Calculations on EuVNiAs2 (I-4m2) with MACE-MPA-0 (machine-learned potential) (remark: doubtful: it relaxed to a cell whose proportions differ from the given one's by over 8%; without LO-TO splitting) yield a highest zone-center phonon frequency of 278 cm⁻¹. With PET-OMAD-S (machine-learned potential), we obtain for pyrite-type SiO2 (under 3 GPa) (remark: without LO-TO splitting) a highest zone-center phonon frequency of 814 cm⁻¹. In experiments on SiO2 (P42/mnm) at ambient pressure, the highest zone-centre phonon is 966.2 cm⁻¹ (Raman).